First-principles data

## In4Al3NAs6 (space group R3m)
r²SCAN results
lattice constant a: 4.076 Å
lattice constant c: 70.22 Å
density: 4.948 g/cm³
mean distance to the nearest neighbour: 2.436 Å

## GaAlSe3 (space group Cmc21), ε_biax = +2.4% in the (010) plane
r2SCAN+D3(BJ) results
lattice constant a: 3.870 Å
lattice constant b: 19.22 Å
lattice constant c: 6.326 Å
density: 4.710 g/cm³
mean distance to the nearest neighbour: 2.438 Å
shortest distance from Al to its first shell of neighbours: 2.538 Å

## Nb3B4 (space group Immm), ε_biax = +2% in the (100) plane
r²SCAN results
lattice constant a: 3.113 Å
lattice constant b: 3.368 Å
lattice constant c: 14.38 Å
density: 7.093 g/cm³
mean distance to the nearest neighbour: 2.088 Å
shortest distance from B to its first shell of neighbours: 1.830 Å
measured: Nb3B4 (Immm): a = 3.137, b = 3.305, c = 14.82 Å (diffraction, on the paper's own axes); unstrained Nb3B4 (orthorhombic, Immm): density = 7.28 g/cm³ (theoretical density)

## Ti2WCo3AlGe2 (space group Pm)
PBEsol results
lattice constant a: 6.058 Å
lattice constant b: 3.696 Å
lattice constant c: 6.080 Å
density: 8.743 g/cm³
mean distance to the nearest neighbour: 2.427 Å
β of the conventional cell: 118.7 °

## Sc3HfAg4 (space group P4/mmm)
r²SCAN results
lattice constant a: 3.390 Å
lattice constant c: 13.80 Å
density: 7.801 g/cm³
mean distance to the nearest neighbour: 2.947 Å

## epsilon1-copper germanide, +1% axial strain in the [100] direction
r²SCAN results
lattice constant a: 4.221 Å
lattice constant b: 5.217 Å
lattice constant c: 4.516 Å
density: 8.793 g/cm³
mean distance to the nearest neighbour: 2.573 Å
shortest distance from Cu to its first shell of neighbours: 2.563 Å
measured: Cu3Ge (Pmmn): a = 4.2 Å (on the paper's own axes)

## NdRu2CP (space group Cmcm)
PBEsol results
lattice constant a: 3.831 Å
lattice constant b: 10.89 Å
lattice constant c: 7.028 Å
density: 8.820 g/cm³
mean distance to the nearest neighbour: 2.135 Å

## Mo8Cr (space group I4/mmm)
r²SCAN results
lattice constant a: 9.357 Å
lattice constant c: 3.125 Å
density: 9.950 g/cm³
mean distance to the nearest neighbour: 2.679 Å
shortest distance from Mo to its first shell of neighbours: 2.669 Å
longest distance from Mo to its first shell of neighbours: 3.148 Å